Simulation summary

Formula & Symmetry & Case & Theory & Remark & Result & observed \\
\hline
C38H40Cl6N6O2S2 & P-1, #2 & at 0.5 GPa & rVV10 & doubtful & unit-cell edge length a 8.056 angstrom & C38H40Cl6N6O2S2 (P-1): a = 8.365, b = 10.028, c = 14.09 Å (single crystal, 173 K, single-crystal X-ray diffraction, on the paper's own axes) \\
C4H5NO3 & P2_12_12_1, #19 & at 3 GPa & SevenNet-0+D3(BJ) (machine-learned potential) & - & mean atomic volume 8 Å3/atom & C4H5NO3 (P212121) at ambient pressure: volume = 9.41 Å³/atom (133 K, diffraction) \\
Cd5BeSSe5 & P3m1, #156 & - & PET-MAD-S 1.6 (machine-learned potential) & without LO-TO splitting & maximum zone-center phonon frequency (no LO-TO splitting) 546 cm^-1 & - \\
Sr2CaRuO6 & I4/m, #87 & -0.8% biaxial strain in the (001) plane & r2SCAN & - & lattice strain Δd/d0 of the (001) planes 0.556 % & - \\
BiTaS4 & Pnna, #52 & - & PBEsol & - & ΔEf -0.5 eV per atom & - \\
PbSrPBr & R3m & - & N12 & - & compression modulus 21 GPa & - \\
CdBi2S4 & R-3m, #166 & +1.5% uniaxial strain along [1-100], other dimensions held & MACE-MPA-0+D3(BJ) (machine-learned potential) & - & strain-induced change in total energy 1.427 meV/atom; uniaxial tensile stress (negative in compression) 1.239 GPa & - \\
Cu2HgZrS2Te2 & C2, #5 & -1.5% uniaxial strain along [001] & PBEsol & doubtful: the gap is so narrow that the bands may be inverted & direction-averaged hole mass mh (harmonic mean) 0.546 m0 & - \\
C8H10N2O3 & Cc, #9 & at 2 GPa & PET-OMat-S+D3(BJ) (machine-learned potential) & without LO-TO splitting & maximum zone-center phonon frequency (no LO-TO splitting) 3254 cm^-1 & - \\
LuNi2 Laves phase & Fd-3m & - & PBEsol & - & compression modulus 147 GPa & - \\
Y3CuO & P4/mbm, #127 & - & LDA & - & ΔEf -1.4 eV per atom & - \\
BePbN2 & I-42d, #122 & - & PBEsol & doubtful: the gap is so narrow that the bands may be inverted & direction-averaged hole mass mh (harmonic mean) 0.127 m0 & - \\
C14 Laves phase NbCo2 & - & - & r2SCAN & - & ΔEf -0.1 eV per atom & NbCo2 (Fd-3m): formation enthalpy = -13.7 kcal/mol (298 K) \\
Sn2TiO4 & P4_2/mbc, #135 & +3% uniaxial strain along [110] & DD-RSH-CAM & - & calculated minimum direct band gap 2.466 eV & unstrained Sn2TiO4 (P42/mbc): band gap = 1.5 eV (powder, surface photovoltage spectroscopy) \\
Si8Ge3C3Sn2 & Pm, #6 & - & PBEsol & - & mean atomic volume 18 Å3/atom & - \\
Mn2HfMoO8 & Cmmm, #65 & - & PBEsol & - & mean atomic volume 10 Å3/atom & - \\